compound & symmetry & case & measured & method & remark & result \\
\hline
zinc-blende InP & F-43m & (110) surface, 8.4 Å film & electron affinity 4.38 eV (single crystal, (110) face, photoelectric threshold minus gap) & HSE06@PBE & - & E$_{vac}$ − E$_{CBM}$ 3.80 eV \\
cotunnite-type CaH2 & Pnma & Cu substituting for Ca, 1 in 8 & - & r²SCAN & - & length of lattice vector a 5.718 angstrom; b lattice parameter 3.541 angstrom; lattice constant c 6.968 angstrom; average bond length at the dopant site (9 nearest neighbors) 2.237 angstrom; atomic volume change ΔΩ/Ω$_0$ -0.693 % \\
ordered HfS$_{1.5}$Se$_{0.5}$ & P3m1 & - & - & GGA-PBE & - & theoretical maximum bandgap in the neighbourhood of the Fermi energy 0.537 eV; theoretical energy separation between the highest filled and lowest empty states 0.537 eV \\
scotlandite (PbSO$_3$) & - & - & - & GGA-PBEsol & - & smallest interatomic separation 1.541 angstrom \\
(001) ordered Sn$_{0.5}$Ge$_{0.5}$O$_2$ surface & P$\bar{4}$2$_1$m & 6.1-Å-thick slab & - & PBE+D3(BJ) & - & ionization potential 7.81 eV \\
CeO2 & I41/amd & - & CeO2 (fluorite, Fm-3m): band gap 3.2 eV (single crystal, UV-visible absorption) & HSE & - & theoretical band-gap energy 3.54 eV \\
gallium aluminum oxide (GaAlO$_3$) & R$\bar{3}$ & (11$\bar{2}$0) face, 9.8-Å-thick slab & - & GGA-PBEsol & - & average nearest-neighbour interatomic distance 1.854 angstrom; vertical distance between the film's topmost and bottommost nuclei 9.341 angstrom; smallest interatomic separation 1.758 angstrom \\
In2PAs & P3m1 & (11-20) surface, 8.4 Å film & - & HSE06@PBE & - & ionization potential 5.58 eV \\
NiCuAl intermetallic & P3m1 & (11$\bar{2}$0) face, 5.3-Å-thick slab & - & GGA-PBE & doubtful: it includes the strain energy of another functional's geometry & γ$_{surf}$ 1.84 J m⁻² \\
D011 NiAl$_3$ & - & - & - & EAM (force field) & doubtful: it relaxed to a cell whose proportions differ from the given one's by over 8% & mean atomic volume 14.9 Å³ per atom \\
(100) α-MoSi$_2$ surface & - & 4.8-Å-thick slab & - & GGA-PBEsol & - & theoretical band-gap energy 0.00 eV \\
ordered Ta$_{0.25}$Nb$_{0.75}$NO & Cm & - & - & GGA-PBE & - & mean atomic volume 13.7 Å³ per atom \\
ordered GeS$_{0.5}$Se$_{0.5}$ & P2$_1$/m & - & - & rVV10 & without LO-TO splitting & ω$_{max}$(Γ) 283 1/cm \\
Bi & - & (11$\bar{2}$0)-oriented film, around 9 angstroms thick, outermost bismuth swapped out for tin & - & GGA-PBE & - & work function φ 4.17 eV \\
Ga2Al2BiAs3 & Fmm2 & - & - & GGA-PBEsol & - & mean atomic volume 24.9 Å³ per atom \\
CoNiAlAs & Pmc21 & - & - & MACE-MPA-0 (machine-learned potential) & - & mean atomic volume 13.3 Å³ per atom \\